Calculated properties

Crystal & Space group & System & Theory & Result & expt. \\
\hline
CsHf$_{2}$P$_{3}$ (cesium hafnium phosphide) & No. 164 & (0001) surface plane & r2SCAN+rVV10 & E$_{vac}$ − E$_{F}$ 1.50 eV & - \\
CaGe & P21/c & - & r2SCAN & net magnetization 0.00 μB/atom & - \\
TiS$_{3}$ (titanium trisulphide) & No. 11 & - & r2SCAN+D3 & average volume per atom 18.4 Å³/atom & volume 18.12 Å³/atom (293 K, diffraction) \\
half-Heusler ScPdSb & - & - & r2SCAN & theoretical energy gap 0.33 eV & band gap 0.23 eV \\
ordered Hf$_{0.5}$Zr$_{0.5}$O$_{2}$ & No. 2 & - & r2SCAN & mass density 7.47 g/cm³; energy relative to the most stable decomposition products 35 meV/atom; cohesive energy E$_{c}$ 7.64 eV per atom & - \\
Fe$_{3}$Co$_{5}$ intermetallic & No. 65 & - & r2SCAN & ΔH$_{f}$ -0.15 eV per atom & - \\
CrZr$_{2}$VN$_{4}$ (chromium zirconium vanadium nitride) & No. 166 & - & r2SCAN & ΔH$_{f}$ -1.45 eV per atom & - \\
AlSiS & R-3m & (0001) surface & r2SCAN & surface formation energy 0.03 J/m² & - \\
ZrAs$_{2}$O$_{7}$ (zirconium pyroarsenate) & No. 14 & - & r2SCAN & ΔH$_{f}$ -2.04 eV per atom & - \\
LiMnPO$_{4}$ (LMP) & No. 24 & - & r2SCAN+U & theoretical minimum direct band gap 4.39 eV & - \\
ReOs$_{3}$Ir$_{3}$ intermetallic & No. 176 & - & r2SCAN & net magnetization 0.00 μB/atom & - \\
antiperovskite MnFe$_{3}$N & - & - & r2SCAN & average volume per atom 11.2 Å³/atom & - \\
FeSi2 & P4/mmm & - & r2SCAN & shear modulus 140 GPa; Young's modulus 340 GPa & FeSi2 (Cmce): Young's modulus 205 GPa \\
C40 niobium disilicide & - & - & r2SCAN & ΔH$_{f}$ -0.53 eV per atom & formation enthalpy -32.1 kcal/mol, or -0.464 eV/atom (298 K) \\
sigma-nickel diphosphate & - & - & r2SCAN+U & mass density 4.23 g/cm³; energy relative to the most stable decomposition products -12 meV/atom & Ni2P2O7 (β, C2/m): density 4.1698 g/cm³ (single crystal, 853 K, X-ray density, high-temperature Weissenberg X-ray) \\
Y$_{2}$HfS$_{5}$ (yttrium hafnium sulfide) & No. 12 & - & r2SCAN & bulk modulus B$_{0}$ 43 GPa & - \\
KZr$_{2}$N$_{3}$ (potassium zirconium nitride) & No. 139 & - & PBEsol & ΔH$_{f}$ -1.41 eV per atom & - \\
Mg$_{29}$O$_{28}$ (magnesium oxide) & No. 123 & - & r2SCAN & average volume per atom 10.6 Å³/atom & - \\
K$_{2}$Ba$_{3}$Hf$_{2}$O$_{5}$ClF$_{5}$ & No. 129 & - & r2SCAN & ε$_{elec}$ from r2SCAN 3.00 & - \\
V$_{2}$Re intermetallic & No. 139 & (105) surface plane & r2SCAN & surface formation energy 3.53 J/m² & - \\
FeAsO$_{4}$ (iron(III) arsenate) & No. 62 & - & r2SCAN+U & ΔH$_{f}$ -1.52 eV per atom & FeAsO4 (P21/c): formation enthalpy -899 kJ/mol (298.15 K, calorimetry) \\
Rb$_{2}$GeO$_{3}$ & No. 36 & - & HSE06 & theoretical minimum direct band gap 4.73 eV & - \\
Nb$_{4}$C$_{3}$ (niobium carbide) & No. 15 & - & r2SCAN+rVV10 & bulk modulus B$_{0}$ 245 GPa & - \\
TaNbC (tantalum niobium carbide) & No. 26 & - & r2SCAN & average volume per atom 13.9 Å³/atom & - \\